At the DFT (PBEsol) level, GaAlO3 [Pmn21] (-1% biaxial strain in the (001) plane) shows a cell length a of 3.030 Å, a lattice constant b of 4.642 Å, a c of 9.867 Å, a density ρ of 3.463 g/cm^3, an avg. NN distance rNN of 1.741 Å and a shortest Al–neighbor distance in the first coordination shell of 1.682 Å.
According to DFT (PBEsol), rutile-type zirconium(IV) oxide has a calculated minimum direct band gap of 3.611 eV. As measured, ZrO2 (monoclinic, P21/c) has a smallest direct gap of 5.3 eV (electron energy loss spectroscopy).